Simulation summary

Crystal	Symmetry	System	Method	Remark	Result	experimental value
monoclinic SnGe3Si2N8	Pm	+0.8% equibiaxial strain in (001)	PBEsol	-	volume 12.4 Å³/atom	-
cubic Au8Ca3	Im-3m	-	r2SCAN	-	density of states within about 0.4 eV of the Fermi level 0.384 states/eV per atom	-
orthorhombic PtCo2RuSi8	Pmmm	12 GPa	r2SCAN	-	volume 13.1 Å³/atom	-
tetragonal ZrSiGe2	P-4m2	-	PBE	-	volume 25.5 Å³/atom	-
tetragonal GaSc5Y2N8	P4/mmm	-	r2SCAN	-	bulk modulus 197 GPa	-
wilkmanite (Ni3Se4)	-	+4.5% equibiaxial strain in (010)	PBE	-	lattice constant a 12.52 Å; lattice constant b 3.538 Å; lattice constant c 6.489 Å; density 6.590 g/cm³; mean distance to the nearest neighbour 2.444 Å; shortest distance from Ni to its first shell of neighbours 2.396 Å	Ni3Se4 (C2/m): a = 12.15 Å (powder, diffraction, on the paper's own axes); unstrained Ni3Se4 (wilkmanite, C2/m): density 6.88 g/cm³
tetragonal AuO4I	I-42m	-	revPBE+D3(BJ)	-	volume 16.6 Å³/atom	-
rhombohedral Cu3InO2	R-3m	-	MACE-MPA-0 (machine-learned potential)	doubtful: it relaxed to a cell whose proportions differ from the given one's by over 8%	volume 16.0 Å³/atom	-
cubic TiSc3N4	Pm-3m	+3% [111] uniaxial strain	SevenNet-0 (machine-learned potential)	-	volume 11.1 Å³/atom	-
NiAs-type MnSe	P6_3/mmc	+3% (0001) biaxial strain, out-of-plane dimension fixed	PBEsol	-	largest spin moment on one atom 4.144 μB	-
monoclinic ordered Sn0.25Ge0.125Si0.625	Cm	uniaxial ε_[100] = +2%, ε_⊥ = 0	GFN1-xTB (tight binding)	-	energy relative to the unstrained cell 3.571 meV/atom; uniaxial stress, positive in tension 2.326 GPa	-
monoclinic WAs2	C2/m	constrained to the NbAs2 lattice	r2SCAN	-	density of states within about 0.2 eV of the Fermi level 0.430 states/eV per atom	-
monoclinic SnPbSSe	Pm	-1% equibiaxial strain in (001)	B3PW91	-	theoretical smallest direct gap 1.773 eV	-
monoclinic VNbO5	Cm	+1.2% equibiaxial strain in (010)	PBEsol	-	volume 13.2 Å³/atom	-
LaScNb2O8	I-4	+1.5% uniaxial strain along [001]	mBJ	-	mean electron mass 4.91 m_e	-
orthorhombic Ge2ZrSiO6	Pmm2	-	PBE	-	hole mass (harmonic mean over directions) 0.593 m_e	-
trigonal InBNAs	P3m1	constrained to the GaBNAs lattice	rev-vdW-DF2	-	mean distance to the nearest neighbour 2.050 Å; mean distance from the In site to its first shell of neighbours 2.378 Å	-
NaGe3P3	Pmc21	-1% biaxial strain in the (001) plane	PBE	-	mean electron mass 0.39 m_e	-
cubic Si4Ge3C	P-43m	-1% [111] uniaxial strain	MS2	doubtful: it includes the strain energy of another functional's geometry	energy relative to the unstrained cell -0.921 meV/atom	-
GeSi2	P-3m1	-1.2% biaxial strain in the (0001) plane	GFN1-xTB (tight binding)	-	theoretical smallest direct gap 0.584 eV	-
hcp Cu	-	+1.5% equibiaxial strain in (10-10)	SevenNet-l3i5 (machine-learned potential)	-	volume 11.9 Å³/atom	unstrained Cu (Fm-3m): volume 11.58 Å³/atom (diffraction)
tetragonal TiNbBa2O6	P4/mmm	-2% equibiaxial strain in (110)	PBEsol	-	strain normal to the (110) plane 1.401 %	-
tetragonal ZnCd2SSe2	I-4m2	-	r2SCAN	-	bulk modulus 59 GPa	-
ilmenite TiMgO3	-	-	revPBE	-	theoretical smallest direct gap 3.566 eV	band gap 3.7 eV (298 K)